Compound  Space group  System  Theory  Calculated min. direct gap [eV]  experimental value
chalcopyrite MgN2Si  -  +0.5% [001] uniaxial strain  HSE06@PBE  4.989  MgN2Si (Pna21): smallest direct gap 6.35 eV (film, optical transmittance)
GaTe  -  sheet  DFT-PBE  1.694  -
Se8Sn3Zr  P-3m1, #164  ε_biax = +1.5% in the (0001) plane  PBE0@PBE  1.678  -
Ba2Ge3O12Zr2  R-3, #148  in the Ba2Zr2Ti3O12 lattice  DFT-PBEsol  3.146  -
Hf2O8SnTi  I-42m, #121  -  TASK  3.301  -
BrInO  Pmmn, #59  -  MS2  2.566  -
SnSiO4  P21  on the lattice of GeSiO4  DFT-PBEsol  2.510  -
ClCuGaP  I212121, #24  (001) in-plane biaxial strain of -1.5%, no out-of-plane cell relaxation  GLLB-SC  2.101  -